DFT results

Calculations on Sr6Al4AsP7 in No. 1 with PBEsol (remark: doubtful) yield a low-frequency dielectric constant of 16.6.
Calculations on Mg2SiO4 in Fd-3m (-2.4% biaxial strain in the (001) plane) with HSE06 yield a theoretical E_gap of 7.28 eV. Measurements on unstrained Mg2SiO4 (forsterite, Pnma) find a band gap of 8.7 eV (300 K, normal-incidence specular reflectance).
Calculations on Ga2AlBP4 in Amm2 (-3% uniaxial strain along [010]) with PBEsol yield an E(ε) − E(0) of 8.674 meV atom⁻¹ and a σ_uniaxial (tensile > 0) of -5.223 GPa.
With PBEsol, we obtain for SnGe3Te8 in P-4 (remark: without LO-TO splitting) a highest-frequency Γ mode without LO–TO splitting of 241 1/cm.
Calculations on rutile RuO2 with GFN1-xTB (tight binding) yield an average volume per atom of 10.6 Å³ per atom. Experiment gives it a volume of 10.46 Å³/atom (diffraction).
With r²SCAN, we obtain for BeHg2Zn2Se5 in No. 119 (+2.4% uniaxial deformation along [100]) an average volume per atom of 24.2 Å³ per atom.
Calculations on LuNbSi in No. 129 with LDA yield a formation enthalpy of -0.66 eV atom⁻¹.
With PBEsol, we obtain for Mn2Fe4AlSn5 in Immm an average volume per atom of 17.0 Å³ per atom.
With r²SCAN, we obtain for BeO2 in Pa-3 a formation enthalpy of -1.56 eV atom⁻¹.
Calculations on Bi2Sn2O7 in C2/m with r2SCAN+D3(BJ)-ATM yield a formation enthalpy of -1.46 eV atom⁻¹.
Calculations on NbPtTl in No. 216 with HSE06 yield a theoretical E_gap of 1.12 eV.
With SevenNet-l3i5 (machine-learned potential), we obtain for In2GaAl3N6 in No. 157 a lowest Γ-point phonon frequency excluding acoustic modes (imaginary reported as negative) of 128.1 1/cm.
With rVV10, we obtain for In4Pb3GeTe4 in Cm a density of electronic states g(E) within roughly 0.4 eV on either side of the Fermi level of 0.209 states/eV per atom, a max. Γ phonon freq. (computed cell) of 196.4 1/cm and an InGeTe–InPbTe mixing energy (R-3m endmembers as reference) of 3.609 meV atom⁻¹.
With LMBJ, we obtain for Ba2Sb2O5 in No. 14 a theoretical smallest direct gap of 2.694 eV.
Calculations on Pb3SnSe4 in No. 123 with r²SCAN yield an average volume per atom of 29.0 Å³ per atom.
With r²SCAN, we obtain for TiIrAgAl6 in No. 99 a formation enthalpy of -0.20 eV atom⁻¹.